First-principles data

DFT (PBE) gives BaPbHf2O6 (P4/mmm) (-3% biaxial strain in the (001) plane) (remark: doubtful) a harmonic average of the effective mass of holes over crystal directions of 1.433 m_0.
DFT (LDA) predicts that AlBP2 (P3m1) has a harmonic average of the effective mass of holes over crystal directions of 0.429 m_0.
DFT (PBEsol) predicts that S3SeTeZn5 (Imm2) (remark: doubtful) has a harmonic average of the effective mass of holes over crystal directions of 0.469 m_0.
DFT (PBE) gives ZnCdSn2O6 (Cm) (-2.25% uniaxial strain along [001]) (remark: doubtful) a harmonic average of the effective mass of holes over crystal directions of 5.927 m_0.
r²SCAN+D3(BJ) gives GeS4Se4Sn3 (P-3m1) a harmonic average of the effective mass of holes over crystal directions of 0.530 m_0.
DFT (PBE) predicts that F2HNa3 (C2/m) (+1.6% uniaxial strain along [100]) (remark: doubtful) has a harmonic average of the effective mass of holes over crystal directions of 3.216 m_0.
DFT (PBE) gives CdZnAl4O8 (F-43m) (+4.5% uniaxial strain along [110], other dimensions held) (remark: doubtful) a harmonic average of the effective mass of holes over crystal directions of 0.824 m_0.
optB88-vdW gives Ge5N8Sn (I-4) (remark: doubtful) a harmonic average of the effective mass of holes over crystal directions of 1.647 m_0.
GLLB-SC predicts that GeO4Si (C2) (+1.5% uniaxial strain along [001]) (remark: doubtful) has a harmonic average of the effective mass of holes over crystal directions of 4.179 m_0.
GFN1-xTB (tight binding) predicts that WS2 (P63/mmc) (+1.5% uniaxial strain along [1-100], other dimensions held) has a harmonic average of the effective mass of holes over crystal directions of 0.625 m_0, an E_strain of 2.355 meV atom⁻¹ and a tension-positive uniaxial stress of 2.896 GPa. Experimentally, WS2 (single layer, P63/mmc) has a hole mass of 0.39 m_e (monolayer, film, 300 K, parabolic fit of ARPES bands).
r²SCAN+D3(BJ) predicts that Ga4SSe3 (P3m1) (-4.5% biaxial strain in the (0001) plane, other dimensions held) has a harmonic average of the effective mass of holes over crystal directions of 0.387 m_0, an E_strain of 46.89 meV atom⁻¹ and a direction-averaged in-plane stress σip (positive for tension) of -7.635 GPa.
DFT (r2SCAN) predicts that CdGeO7Si2 (C2) (remark: doubtful) has a harmonic average of the effective mass of holes over crystal directions of 2.485 m_0.
DFT (PBEsol) gives AgORb (I4/mmm) (-0.5% biaxial strain in the (001) plane) (remark: doubtful) a harmonic average of the effective mass of holes over crystal directions of 3.556 m_0.
DFT (PBE) predicts that O6Si2Ti (C2) (+1.5% biaxial strain in the (001) plane, other dimensions held) has a harmonic average of the effective mass of holes over crystal directions of 2.829 m_0, an E_strain of 1.109 meV atom⁻¹ and a direction-averaged in-plane stress σip (positive for tension) of 1.118 GPa.
DFT (PBE) predicts that Hf2O8SiSn (Cmm2) (+1.5% biaxial strain in the (010) plane) has a harmonic average of the effective mass of holes over crystal directions of 2.026 m_0 and a direction-averaged in-plane stress σip (positive for tension) of 7.166 GPa.
DFT (PBE) predicts that AsNbO4 (Pna21) (+0.8% uniaxial strain along [001]) (remark: doubtful) has a harmonic average of the effective mass of holes over crystal directions of 5.162 m_0.